Task: estimate the GGA-PBEsol result for a neutral V_Lu center in rhombohedral F4KLu [R-3m] (supercell size: 24 atoms).
Answer: net spin magnetization integrated over the cell 1.001 μ_B and maximum local spin moment 0.530 μ_B

Task: estimate the GGA-PBE result for a neutral Hf vacancy (site 1 of 2) in Hf3ZrO8 [P-4m2] (48-atom cell).
Answer: mean radial displacement of the defect's first coordination shell (positive outward) 0.119 Å and largest host-atom relaxation distance 0.187 Å

Q: What does GGA-PBE give for monoclinic Cs2HfS3 [P2_1/m]?
A: The hole eff. mass (directional harmonic avg.) is 0.968 m0.

Task: estimate the PET-OMat-S (machine-learned potential) result for B substituting for Si (site 4 of 5) in Ge7Si5 [P3m1] (1 in 15).
Answer: substitutional energy 0.90 eV

Q: What does GGA-PBE give for rock-salt SnSe [Fm-3m]?
A: The unit-cell parameter a is 6.056 Å.
Experimentally, SnSe (Fm-3m) has a = 6.02 Å (halite, 298 K).

Q: What does PBE+D3 give for a neutral Cu_i center in mixed-valence perovskite AuCl3Cs (supercell size: 30 atoms)?
A: The computed energy gap between occupied and unoccupied states is 0.000 eV.

Q: What does GGA-PBEsol give for tetragonal O4TiZr [I4_1/a]?
A: The unit-cell parameter a is 4.949 Å and the unit-cell edge length c is 10.41 Å.

Task: estimate the GGA-PBE result for the (100) face of orthorhombic Cd2PbS3 [Imm2] (6.3 Å thick film).
Answer: ionization potential 5.04 eV

Q: What does GGA-PBEsol give for the (001) face of α-SiZr (5.3 Å thick film)?
A: The ⟨dNN⟩ is 2.554 Å, the film thickness measured between the outermost atomic centers is 4.180 Å and the separation of the closest pair of atoms is 2.409 Å.

Q: What does r²SCAN give for HfWN2 [P-6m2]?
A: The E_f is -1.01 eV per atom.

Q: What does GGA-PBEsol give for tetragonal C2NbTa [P4/mmm]?
A: The N(E) within ~0.4 eV of EF is 0.337 states/eV per atom.

Task: estimate the GGA-PBE result for a slab cut parallel to the (10-10) plane of OZn (about 11 Å thick, with magnesium in place of the outermost zinc).
Answer: CBM depth below vacuum 3.91 eV

Q: What does GGA-PBE give for the (010) surface of LaTaO4 [Cmc21] (7.5 Å film)?
A: The surface energy per unit area is 0.64 J/m².

Task: estimate the GGA-PBE result for B2 AlRu [Pm-3m].
Answer: E_f -0.64 eV per atom
In experiments on it, the formation enthalpy is -124.1 kJ/mol, or -0.6431 eV/atom (powder, direct synthesis calorimetry).

Task: estimate the r²SCAN result for an isolated sheet of tetragonal CuO2Sn [P4mm] (3-layer stack).
Answer: work function φ 5.25 eV

Q: What does GGA-PBE give for the (010) face of orthorhombic Co2FeMn [Immm] (8.1 Å thick film) (remark: doubtful)?
A: The N(E) within ~0.2 eV of EF is 0.936 states/eV per atom.